First-principles data

NaGdSe₂ [R3̄m, No. 166] | DFT (PBEsol) | lattice constant a: 4.133 Å | lattice constant c: 20.63 Å | density: 5.521 g/cm³ | mean distance to the nearest neighbour: 2.906 Å; vs measured: a = 4.166, c = 20.82 Å (α-NaFeO2 type, hexagonal axes)
W₄MoN₅ [P6̄m2, No. 187], -1% (112̄0) biaxial strain | DFT (r2SCAN) | lattice constant a: 2.842 Å | lattice constant c: 14.32 Å | density: 14.82 g/cm³ | mean distance to the nearest neighbour: 2.164 Å | shortest distance from N to its first shell of neighbours: 2.137 Å | longest distance from N to its first shell of neighbours: 2.221 Å
LaMnSbO₆ [P312, No. 149], under 6 GPa pressure | DFT (PBEsol) | lattice constant a: 5.080 Å | lattice constant c: 5.070 Å | density: 6.032 g/cm³ | mean distance to the nearest neighbour: 1.953 Å | shortest distance from Mn to its first shell of neighbours: 1.886 Å | longest distance from Mn to its first shell of neighbours: 1.886 Å
Ga₂AlN₃ [Cm, No. 8], Cm chemical order, 44% hetero-pairs | DFT (r2SCAN) | lattice constant a: 11.63 Å | lattice constant b: 3.160 Å | lattice constant c: 7.498 Å | density: 5.204 g/cm³ | mean distance to the nearest neighbour: 1.914 Å | β of the conventional cell: 105.1 °
CrRuP [Pnma, No. 62] | DFT (r2SCAN) | lattice constant a: 6.176 Å | lattice constant b: 3.774 Å | lattice constant c: 6.889 Å | density: 7.614 g/cm³ | mean distance to the nearest neighbour: 2.374 Å | shortest distance from P to its first shell of neighbours: 2.291 Å
WTiSn₂Se₈ [C2/m, No. 12], -0.5% (001) biaxial strain | DFT (r2SCAN) | lattice constant a: 13.00 Å | lattice constant b: 7.785 Å | lattice constant c: 7.211 Å | density: 5.971 g/cm³ | mean distance to the nearest neighbour: 2.580 Å | shortest distance from Sn to its first shell of neighbours: 2.742 Å
BiSbSe₃ [P2₁/m, No. 11] | DFT (r2SCAN) | lattice constant a: 7.027 Å | lattice constant b: 4.088 Å | lattice constant c: 10.82 Å | density: 6.139 g/cm³ | mean distance to the nearest neighbour: 2.785 Å
alpha-Bi₂SeO₅ [Aem2, No. 39] | r²SCAN+D3(BJ) | lattice constant a: 11.36 Å | lattice constant b: 16.27 Å | lattice constant c: 5.480 Å | density: 7.567 g/cm³ | mean distance to the nearest neighbour: 1.928 Å | shortest distance from O to its first shell of neighbours: 1.696 Å; vs measured: a = 11.425, b = 16.244, c = 5.487 Å (293 K, diffraction, on the paper's own axes)